Simulation summary

[DFT-r2SCAN] Cu2NiSn [#38], +2.25% uniaxial strain parallel to [100]: volume per atom = 13.6 Å3/atom; vs lab value: unstrained Cu2NiSn (Fm-3m): volume = 13.26 Å³/atom (diffraction)
[PW91] Ni5Ge3 [#15], at a pressure of 15 GPa: volume per atom = 11.7 Å3/atom
[DFT-PBEsol] 4H-SiC [P63mc], started as P63mc (form 1): volume per atom = 10.3 Å3/atom; vs lab value: SiC (R3m): volume = 10.36 Å³/atom (diffraction)
[PW91] SnSi3 [R3m]: volume per atom = 23.9 Å3/atom
[PET-OMAD-S+D3(BJ) (machine-learned potential)] InGa3S4 [P3m1]: volume per atom = 21.2 Å3/atom
[DFT-PBEsol] HfSnSi2O8 [#119]: volume per atom = 10.7 Å3/atom
[MACE-MPA-0+D3(BJ) (machine-learned potential)] CdSnO2 [#99]: volume per atom = 16.1 Å3/atom
[DFT (LDA)] InSc2N3 [#71]: volume per atom = 11.4 Å3/atom
[GFN1-xTB (tight binding)] spinel magnesium gallium oxide, (001)-plane biaxial strain: +4.5%: volume per atom = 11.3 Å3/atom
[DFT-PBE] Sr2BiNbO6 [#123]: volume per atom = 15.6 Å3/atom
[MACE-MPA-0 (machine-learned potential)] ScInO3 [R32], at 6 GPa: volume per atom = 12.2 Å3/atom
[DFT-PBE] wurtzite AlSb [P63mc]: volume per atom = 30.5 Å3/atom; vs lab value: AlSb (F-43m): volume = 28.86 Å³/atom (diffraction)